Computed values

rev-vdW-DF2 predicts that Sn2HfS2Te2Se2 [Cm] has a formation energy of -0.62 eV per atom.

DFT (PBEsol) predicts that a neutral N vacancy in Mn2RuZnN [P4/mmm] (40-atom cell) has a density of states within about 0.4 eV of the Fermi level of 0.622 states/eV per atom, a net spin moment of the cell of 0.000 μB and a largest spin moment on one atom of 2.453 μB.

r2SCAN meta-GGA predicts that a neutral Ga vacancy (site 3 of 4) in Ga4Al2N5P [Cm] (36-atom cell) has a largest spin moment on one atom of 0.552 μB.

DFT (PBEsol) predicts that CrTi2Te4 [C2/m] has a net magnetic moment of 0.41 μB per atom.

HISS gives the (010) surface of BeMgSe2 [Cm] (7.7 Å film) an electron affinity of 2.68 eV.

SevenNet-0 (machine-learned potential) gives CdBaOS [P63mc] (remark: without LO-TO splitting) a highest zone-center phonon frequency of 436 cm⁻¹.

r2SCAN+rVV10 gives the (11-20) surface of Cu4Co3 [R3m] (6.2 Å film) a work function of 4.47 eV.

As measured, PdSc (Pm-3m) has a formation enthalpy of -178.6 kJ/mol (powder, direct synthesis calorimetry). DFT-LDA predicts that PdSc [Cmcm] (remark: doubtful: it includes the strain energy of another functional's geometry) has a formation energy of -0.85 eV per atom.

PET-MAD-S 1.6 (machine-learned potential) gives a neutral Te vacancy (site 1 of 4) in Ti2WMoTe8 [P-6m2] (48-atom cell, from the pure elements) (remark: doubtful: it includes the strain energy of another functional's geometry) a formation energy of 1.41 eV.

PET-OMat-S (machine-learned potential) gives a neutral Y-on-Hf antisite in YHfGe [P4/nmm] (24-atom cell, from the pure elements) a formation energy of 0.42 eV.

HSE06 hybrid DFT predicts that the (11-20) surface of Eu2PBr [R-3m] (4.2 Å film) has an electron affinity of 1.96 eV.

DFT-LDA gives bismuth incorporated on the germanium sublattice in NiIrGe2Si2 [R-3m] (1 in 8) (remark: doubtful: it includes the strain energy of another functional's geometry) a substitution energy of 1.72 eV.

DFT (PBEsol) predicts that the (11-20) surface of Sc2PBi [P63/mmc] (3.8 Å film) has an ionization potential of 5.12 eV.

r2SCAN meta-GGA predicts that the (100) surface of AlCuCo [P21/m] (11.5 Å film) has a net magnetic moment of 0.56 μB per atom.

HSE06 hybrid DFT gives Sc5Pt4Ga [P4/mmm] a density of states within about 0.2 eV of the Fermi level of 0.419 states/eV per atom.

DFT (PBEsol) gives AlCu2Co [C2/m] a net magnetic moment of 0.13 μB per atom.

MACE-MPA-0 (machine-learned potential) gives Sn3Bi2LaO6Br3 [Cm] a transverse speed of sound in a polycrystal of 1.790 km/s and an elastic Debye temperature of 215.8 K.

r2SCAN meta-GGA predicts that AgGe2P3 [Cc] has a mean distance from P to its 4 nearest neighbours of 2.386 Å.

HSE06 hybrid DFT gives RbMnI3 [P63/mmc] a calculated widest gap near the Fermi level of 3.801 eV, a calculated gap between filled and empty levels of 3.801 eV and a largest spin moment on one atom of 4.522 μB.

MS-B86bl gives WFe5Si4 [P4/mmm] a density of states within about 0.2 eV of the Fermi level of 0.254 states/eV per atom.

r2SCAN+rVV10 predicts that TlRb4F5 [I4] has a calculated widest gap near the Fermi level of 4.933 eV and a calculated gap between filled and empty levels of 4.933 eV.

r2SCAN meta-GGA predicts that the (100) surface of SrRuPF [P4/nmm] (14.0 Å film) has a surface energy of 1.31 J/m².

rev-vdW-DF2 predicts that BiSb7O4S8 [I4mm] has an energy of mixing from Bi2OS2 and Sb2OS2 in the P4/nmm structure of -8.047 meV/atom.

DFT (PBEsol) gives the (110) surface of V3CaO8 [C2/m] (9.3 Å film) a surface energy of 1.02 J/m².